hexagonal Rh2Sb (#194) was studied in DFT-PBEsol, where its E_form equals -0.01 eV per atom. Within DFT-r2SCAN, B4N2PAs (P3m1) (+2.25% shear strain between [11-20] and [0001]) is found to have a calculated bandgap energy of 0.00 eV. Within DFT-r2SCAN, cubic Ca4Fe (#221) is found to have an average volume per atom of 36.9 Å³/atom. ZrTiN2O (Fmm2) was studied in HISS (remark: doubtful: it includes the strain energy of another functional's geometry), where its alloy formation enthalpy from the I4/mmm parent compounds Zr2N2O and Ti2N2O equals 35.17 meV per atom. rhombohedral AlBaInPd (#160) was studied in HSEsol+SOC, where its calculated bandgap energy equals 0.00 eV. Within AM05, tetragonal ordered Mg0.5Hg0.5S (#141) is found to have an E_form of -0.64 eV per atom. TaNbWRu3 (Pm) was studied in DFT-PBEsol (remark: without LO-TO splitting), where its highest Γ-point phonon frequency equals 246 1/cm. wurtzite CdTe ((11-20) biaxial strain, ε = +3%) was studied in GLLB-SC, where its calculated minimum direct energy gap equals 0.981 eV. As measured, CdTe (P63mc) has a band gap of 1.47 eV (film, UV-Vis absorption). monoclinic MgTe4V2 (#12) was studied in DFT-PBEsol, where its θ_D from elastic constants equals 246.3 K. tetragonal GeO4Ti (#119) ((001) biaxial strain, ε = -1.2%) was studied in DFT-r2SCAN, where its calculated minimum direct energy gap equals 3.136 eV. Within r²SCAN+D3(BJ), BiSb3SSeTe4 (Cm) is found to have a volumetric mass density of 6.480 g/cm^3, a mean nearest-neighbour distance of 2.904 Å, an a of 20.20 Å, a b of 4.200 Å, a c-axis lattice parameter of 7.277 Å and a conventional-cell β of 96.92 degrees. Within DFT-PBEsol, tetragonal Al2CuSe4 (#121) is found to have an average volume per atom of 22.6 Å³/atom. trigonal C6Si5Sn (#157) was studied in DFT-PBEsol, where its E_form equals -0.07 eV per atom. monoclinic FScSe (#12) was studied in HSE06+D3, where its d_min(F–first shell) equals 2.177 Å and its longest F bond length in the first coordination shell equals 2.189 Å. Within HSE06+BSE, orthorhombic O4SbSc (#65) is found to have a refractive index n at 589 nm with electron-hole interaction of 2.058. tetragonal AlNb2Sc (#123) was studied in DFT-PBEsol, where its calculated bandgap energy equals 0.00 eV. Within vdW-DF2, trigonal Hg4OTe3 (#156) is found to have an E_form of 0.08 eV per atom. Within GW (G0W0 from HSE06), monoclinic AlGaS2Se (#8) is found to have a calculated minimum direct energy gap of 3.724 eV. tetragonal ordered CuIn0.5Ga0.5Te2 (#121) was studied in DFT-PBEsol (remark: without LO-TO splitting), where its highest Γ-point phonon frequency equals 213 1/cm. hexagonal ordered Si0.5Sn0.5 (#187) (at 1 GPa) was studied in B1WC, where its calculated minimum direct energy gap equals 0.879 eV. Ga4AlN3Sb2 (R3m) was studied in PET-MAD-S 1.6 (machine-learned potential), where its average volume per atom equals 16.9 Å³/atom. Within DFT-HSE06, tetragonal InV2 (#139) (+3% [001] uniaxial strain) is found to have a density of states within about 0.2 eV of the Fermi energy of 0.429 states/eV per atom, an average Fermi velocity of 5.595 10⁵ m/s, an E(ε) − E(0) of 7.535 meV per atom and a uniaxial normal stress (compression negative) of 4.862 GPa. Within DFT-PBEsol, tetragonal CPZr2 (#123) is found to have a calculated bandgap energy of 0.00 eV. rhombohedral RbRhSe2 (#166) (cell parameters taken from CsRhSe2) was studied in DFT-PBEsol, where its calculated minimum direct energy gap equals 0.866 eV. Cd3Zn2S4Te (Imm2) was studied in PBEsol0, where its average volume per atom equals 23.7 Å³/atom. Within optPBE-vdW, In2GaTe2Se (P-3m1) (-1.5% biaxial strain in the (11-20) plane) (remark: doubtful) is found to have a density of states within about 0.2 eV of the Fermi energy of 0.451 states/eV per atom. Within DFT-PBEsol, ZnIn2O4 (Imma) (remark: without LO-TO splitting) is found to have a highest Γ-point phonon frequency of 638 1/cm. trigonal F6MoSr (#149) was studied in HISS, where its magnetization M equals 0.25 Bohr magnetons per atom. tetragonal AsGa2InP2 (#119) was studied in PET-OMat-S (machine-learned potential), where its wavenumber of the lowest-lying optical phonon at the Brillouin zone centre (negative if imaginary) equals 67.17 1/cm. tetragonal BeCdS4Zn2 (#121) was studied in DFT-r2SCAN, where its hole eff. mass (directional harmonic avg.) equals 0.555 m_e. TiRhAl2 (P-6m2) was studied in DFT (LDA), where its θ_D from elastic constants equals 490.8 K. Within CHGNet 0.3.0 (machine-learned potential), orthorhombic Ba2Ga4InMgZn2 (#21) (remark: without LO-TO splitting) is found to have a highest Γ-point phonon frequency of 165 1/cm.